First-principles data

1. GaN (gallium(III) nitride), (110)-oriented film, about 8 Å thick: LAK CBM depth below vacuum 4.13 eV
2. LiInO₂ (lithium indate) (No. 166), (112̄0) slab, 6.4 Å film: PBEsol CBM depth below vacuum 4.05 eV
3. InI (Cmcm), (010) surface, 18.6 Å film: r2SCAN CBM depth below vacuum 3.12 eV
4. InBi (indium monobismuthide) (No. 216), (110) slab, 4.8 Å film: r2SCAN CBM depth below vacuum 3.66 eV
5. Li₄NH (lithium nitride hydride), (001)-oriented film, about 10 Å thick, with Cu for the outermost Li: PBEsol CBM depth below vacuum 4.03 eV
6. HfSnPt₂S₈, free-standing 2D crystal: PBEsol CBM depth below vacuum 5.22 eV
7. WTe₂ (tungsten telluride), neutral tellurium-on-tungsten antisite defect in a sheet, 36-atom cell: HSE06 CBM depth below vacuum 4.29 eV
8. GeSiO₄(001) slab (No. 5), 12.7 Å film: PBEsol CBM depth below vacuum 5.09 eV
9. KI (potassium iodide), (001)-oriented film, about 10 Å thick: PBE+D3(BJ) CBM depth below vacuum 1.64 eV
10. SiSn(112̄0) slab (No. 166), 4.2 Å film, hydrogen-capped: PBE CBM depth below vacuum 3.32 eV
11. SiSSe (No. 156), free-standing 2D crystal, 1 layer: HSE06 (remark: doubtful) CBM depth below vacuum 4.99 eV
12. Si (elemental silicon), (111) slab, 15.8 Å film, hydrogen-capped: r2SCAN CBM depth below vacuum 3.77 eV
13. TiSSe (No. 160), free-standing 2D crystal, 1 layer: LDA (remark: doubtful) CBM depth below vacuum 5.96 eV
14. SnGeSe₂, free-standing 2D crystal: PBE (remark: doubtful) CBM depth below vacuum 3.32 eV
15. 1T-tin(IV) sulfide, free-standing 2D crystal, 4 layers: LDA CBM depth below vacuum 5.56 eV [expt.: SnS2 (P-3m1): electron affinity 4.2 eV]
16. Hf4S3Se5, sheet: PBE CBM depth below vacuum 5.00 eV
17. tetragonal lead monoxide, free-standing 2D crystal, 3 layers: rev-vdW-DF2 CBM depth below vacuum 2.71 eV
18. Li₅NCl₂(112̄0) slab (No. 166), 5.4 Å film: r2SCAN CBM depth below vacuum 1.24 eV
19. anatase TiO2 (I41/amd), (110) surface, 4.0 Å film: LDA+U CBM depth below vacuum 3.85 eV [expt.: TiO2 (anatase, I41/amd): electron affinity 4.1 eV (conduction band minimum relative to vacuum)]
20. MgCoO₂(100) slab (No. 31), 8.2 Å film: PBE (remark: not the ground state) CBM depth below vacuum 3.71 eV
21. Al₂CO (aluminium monoxycarbide) (No. 187), (112̄0) slab, 6.9 Å film: PBEsol CBM depth below vacuum 3.01 eV
22. Sc₂F₃Br₃ (No. 146), free-standing 2D crystal, 5 layers: PBE0+D3(BJ) (remark: doubtful: the step to a band edge, which was taken from another method's bands, may not hold here) CBM depth below vacuum 2.04 eV
23. 3C-carborundum(110) slab (No. 216), 13.9 Å film, hydrogen-capped: r²SCAN+D3(BJ) CBM depth below vacuum 3.22 eV
24. GeSi₃(112̄0) slab (No. 160), 3.9 Å film, hydrogen-capped: PW91 CBM depth below vacuum 2.97 eV
25. Al₂TeSe, arsenic replacing tellurium in a sheet, 1 in 9: PBE (remark: doubtful) CBM depth below vacuum 4.97 eV
26. cotunnite (lead dichloride), (010) slab, 6.7 Å film: HSE06@PBE CBM depth below vacuum 4.23 eV
27. ZrO2 (Pnma), (001) surface, 9.7 Å film: PBEsol CBM depth below vacuum 2.25 eV [expt.: ZrO2 (phase not stated): electron affinity 2.07 eV]
28. Si₃Ge₂Sn(100) slab (No. 44), 6.0 Å film, hydrogen-capped: PBEsol CBM depth below vacuum 3.50 eV
29. LaTaO₄ (lanthanum orthotantalate) (No. 119), (100) slab, 10.0 Å film: PBE CBM depth below vacuum 3.00 eV
30. theta-aluminium oxide(100) slab, 5.8 Å film: r2SCAN CBM depth below vacuum 2.14 eV [expt.: Al2O3 (amorphous): electron affinity 3 eV]
31. Ca₄AsSbO(100) slab (No. 107), 9.1 Å film: PBE CBM depth below vacuum 2.40 eV
32. B1 sodium bromide(001) slab, 11.9 Å film: PBEsol CBM depth below vacuum 2.17 eV [expt.: NaBr (Fm-3m): electron affinity 0.4 eV (experimental parameter quoted from the review by Poole et al.)]